| Compound | Symmetry | Functional | Result | experiment |
|---|---|---|---|---|
| L12 zirconium trialuminide | Pm-3m, #221 | r2SCAN+rVV10 | enthalpy of formation -0.51 eV per atom | ZrAl3 (I4/mmm): formation enthalpy = -196 kJ/mol (Knudsen effusion) |
| TiCuIn | P63/mmc | WC | DOS near EF (about ±0.2 eV) 0.941 states/eV per atom | - |
| CaRuSn | P4/nmm, #129 | PET-OMat-S (machine-learned potential) | lowest optical phonon frequency at Γ (imaginary shown as negative) 93.48 cm⁻¹ | - |
| HfZr2VN4 | Pmmm, #47 | GGA-PBEsol | net spin moment 0.13 μB per atom | - |